compound, space group, case, theory, remark, result, experiment
Fe₂OsAs₆, "Pnnm, no. 58", element: Fe, r2SCAN+U+V (U and V by linear response), -, band gap by r2SCAN+U+V 1.05 eV, -
Li₄IrO₅, "I4/m, no. 87", -, DFT-r2SCAN, -, density 5.78 g/cm³; cohesive energy 4.40 eV/atom, -
PdGa₂S₄, "P2₁/c, no. 14", -, DFT-HSE06, -, theoretical band gap 2.59 eV, -
L21 Rh₂HfIn, -, -, DFT-r2SCAN, -, density 12.44 g/cm³; energy above competing phases 24 meV/atom; cohesive energy 5.77 eV/atom; states at Fermi level 0.66 per eV per atom, -
PbCd₄HfO₈, "P2/m, no. 10", -, DFT-r2SCAN, -, density 8.69 g/cm³; energy above competing phases 26 meV/atom; cohesive energy 4.32 eV/atom, -
tetragonal YOCl, "P4/nmm, no. 129", -, rev-vdW-DF2, -, density 4.64 g/cm³; energy above competing phases -102 meV/atom, -
CsTaS3, Cmc21, -, r2SCAN+rVV10, -, volume 27.6 Å³ per atom, -
LaAl(BO₃)₂, "R32, no. 155", -, DFT-HSE06, -, net magnetic moment 0.00 μB per atom, -
Ca₄SmO(BO₃)₃, "Cm, no. 8", -, DFT-PBE, 4f moments left out, net magnetic moment 0.00 μB per atom, -
Li₆Ca₂N, "P4/mmm, no. 123", -, r2SCAN+rVV10, -, formation energy -0.23 eV per atom, -
K₂S₂O₈, "P1̄, no. 2", -, DFT-r2SCAN, -, theoretical band gap 4.62 eV, -
Tl3TaS4, I-43m, start: r²SCAN, G0W0@r2SCAN, -, least direct gap by G0W0 from r2SCAN 3.64 eV; excess of the least direct gap over the band gap by G0W0 from r2SCAN 0.02 eV, band gap = 2.7 eV (optical absorption edge)